Computed values

| crystal | space group | case | lab value | functional | remark | result |
|---|---|---|---|---|---|---|
| CaMn2Sb2 | P-3m1 | +3% biaxial strain in the (0001) plane, other dimensions held | unstrained CaMn2Sb2 (P-3m1): ordered moment 3.4 μB (for Mn, neutron diffraction) | GGA-PBEsol | not the ground state | density of states within about 0.2 eV of the Fermi level 1.261 states/eV per atom; spin polarisation near the Fermi level -48.19 %; largest spin moment on one atom 3.329 μB; mean in-plane stress, positive in tension 2.035 GPa |
| rhombohedral Ti5Al2CN2 | R-3m | - | - | HSE | - | density of states within about 0.2 eV of the Fermi level 0.332 states/eV per atom |
| tetragonal Ag2CuGeSe4 | I-4 | - | - | GAM | - | density of states within about 0.2 eV of the Fermi level 0.729 states/eV per atom |
| Y3RhAgPdGa3 | P-6 | -0.75% uniaxial strain along [11-20] | - | r2SCAN+D3(BJ) | - | density of states within about 0.2 eV of the Fermi level 0.757 states/eV per atom; energy relative to the unstrained cell 0.222 meV/atom; uniaxial stress, positive in tension -0.538 GPa |
| tetragonal WPd2NiGe2 | P-4m2 | - | - | GGA-PBEsol | - | density of states within about 0.2 eV of the Fermi level 1.001 states/eV per atom |
| hexagonal Ti6MgS2 | P-62m | - | - | MS2 | - | density of states within about 0.2 eV of the Fermi level 0.468 states/eV per atom |
| AuGe4 | Ccce | +2.4% biaxial strain in the (010) plane, other dimensions held | - | HSE | - | density of states within about 0.2 eV of the Fermi level 0.356 states/eV per atom; energy relative to the unstrained cell 11.83 meV/atom; mean in-plane stress, positive in tension 3.765 GPa |
| tetragonal Nb2Ru3 | I4/mmm | - | - | OFR2 | - | density of states within about 0.2 eV of the Fermi level 0.749 states/eV per atom |
| MgScSi6 | P4/mmm | - | - | GGA-PBEsol | - | density of states within about 0.2 eV of the Fermi level 0.358 states/eV per atom |
| Nb2Ni2Zn3 | C2/m | - | - | vdW-DF-cx | - | density of states within about 0.2 eV of the Fermi level 0.657 states/eV per atom |
| WGe2 | I4/mmm | +3.6% biaxial strain in the (001) plane, other dimensions held | - | MS0 | - | density of states within about 0.2 eV of the Fermi level 0.253 states/eV per atom; mean Fermi velocity 4.087 10⁵ m/s; energy relative to the unstrained cell 63.60 meV/atom; mean in-plane stress, positive in tension 15.36 GPa |
| PtZn7 | Fm-3m | - | - | optB88-vdW | - | density of states within about 0.2 eV of the Fermi level 0.231 states/eV per atom |
| tetragonal LaFeCN | P4/nmm | at a pressure of 15 GPa | - | BLYP | - | density of states within about 0.2 eV of the Fermi level 0.369 states/eV per atom |
| half-Heusler LiInGe | - | - | - | DFT-LDA | - | density of states within about 0.2 eV of the Fermi level 0.044 states/eV per atom |
| orthorhombic Pb2Hg3S2Te3 | Imm2 | at a pressure of 6 GPa | - | r²SCAN | - | density of states within about 0.2 eV of the Fermi level 0.254 states/eV per atom |
| tetragonal Ca2Ir4InGe3 | P-4m2 | -3.6% [001] uniaxial strain | - | rev-vdW-DF2 | - | density of states within about 0.2 eV of the Fermi level 0.450 states/eV per atom |
| tetragonal MnCo2PtNi4 | P4/mmm | - | - | mBEEF | - | density of states within about 0.2 eV of the Fermi level 0.661 states/eV per atom; spin polarisation near the Fermi level -47.89 %; largest spin moment on one atom 3.527 μB |
| monoclinic La3Ru2Si3 | C2/m | at the lattice parameters of La3Ru2Ge3 | - | HSE | - | density of states within about 0.2 eV of the Fermi level 0.277 states/eV per atom |
| orthorhombic SrCaIrPtSn4 | Amm2 | - | - | HISS | - | density of states within about 0.2 eV of the Fermi level 0.284 states/eV per atom |
| Pt6SiSb | P4/mmm | - | - | HSE | - | density of states within about 0.2 eV of the Fermi level 0.359 states/eV per atom |
| orthorhombic Ru4Cu3Ag2 | Imm2 | - | - | TASK | - | density of states within about 0.2 eV of the Fermi level 0.870 states/eV per atom |
| orthorhombic CuNi2AuIn2 | Cmmm | at the lattice parameters of PdNi2AuIn2 | - | GGA-PBEsol | - | density of states within about 0.2 eV of the Fermi level 0.597 states/eV per atom |
| MoCo3SiGe3 | P1 | at 2.5 GPa | - | GGA-PBEsol | - | density of states within about 0.2 eV of the Fermi level 0.819 states/eV per atom |
| orthorhombic MoIr2Co | Amm2 | - | - | vdW-DF2 | - | density of states within about 0.2 eV of the Fermi level 0.756 states/eV per atom; spin polarisation near the Fermi level 5.24 %; largest spin moment on one atom 0.734 μB |